According to r2SCAN+U, MnF [Cmcm, orthorhombic] has a spontaneous magnetization of 0.00 T, a spin polarization ratio at the Fermi energy (absolute value) of 0.0 % and a FM stabilisation energy against the most favourable competing order of -91 meV per magnetic atom.

At the r2SCANh level, Ag₃F₈ [P2₁/c, monoclinic] shows an average volume per atom of 13.6 Å³ per atom. Measurements on Ag3F8 (P21/c) find a volume of 13.71 Å³/atom (diffraction).

At the derived from G0W0 from HSE06 level, wurtzite MgSe shows a band gap increase from HSE06 to G0W0 of 1.09 eV.

At the r2SCAN level, CsP2N3F2 [Pmn21] shows a volumetric mass density of 3.32 g cm⁻³, an energy relative to competing phases of 22 meV atom⁻¹ and a cohesive energy of the solid of 4.41 eV atom⁻¹.

At the HSE06 level, BiLaOSe₂ [P4/nmm, tetragonal] shows a calculated direct band gap of 1.05 eV.

According to r2SCAN+rVV10, CdRbCl₃ [Pnma, orthorhombic] has a volumetric mass density of 3.80 g cm⁻³, an energy relative to competing phases of -26 meV atom⁻¹ and a cohesive energy of the solid of 3.05 eV atom⁻¹.

At the r2SCAN level, BiB₃O₆ [R3, rhombohedral] shows a ΔE_f of -2.23 eV atom⁻¹.

At the r2SCAN level, CoZr₆Sb₂ [P6̄2m, hexagonal] shows a magnetic moment of 0.00 Bohr magnetons per atom.

According to r2SCAN, AlNiS₂ [Cmmm, orthorhombic] has a magnetic moment of 0.00 Bohr magnetons per atom.

According to r2SCAN, AlRb₃F₆ [Fm3̄m, cubic] has a volumetric mass density of 3.79 g cm⁻³, an energy relative to competing phases of 5 meV atom⁻¹ and a cohesive energy of the solid of 4.52 eV atom⁻¹.

At the r2SCAN+U level, La3NiO6 [C2/m] shows a maximum magnetic moment on an individual atom of 0.98 μ_B, a spontaneous magnetization of 0.00 T and a FM stabilisation energy against the most favourable competing order of -1 meV per magnetic atom.

At the r2SCAN level, ScHfCo6B4 [P6/mmm] shows an average volume per atom of 10.0 Å³ per atom.